{"formula": "PtNi3S6", "sg": "R32", "xc": "r2SCAN meta-GGA", "density ρ [g/cc]": 6.027, "average distance from each atom to its closest neighbor [Å]": 2.308, "a-axis lattice constant [Å]": 5.873, "cell parameter along the c axis [Å]": 31.19}
{"formula": "C6H11NO5", "sg": "P1", "case": "at 1 GPa", "xc": "HSE06+D3", "mean atomic volume [Å³ per atom]": 7.6, "experiment": "C6H11NO5 (P1) at ambient pressure: volume 8.15 Å³/atom (150 K, diffraction)"}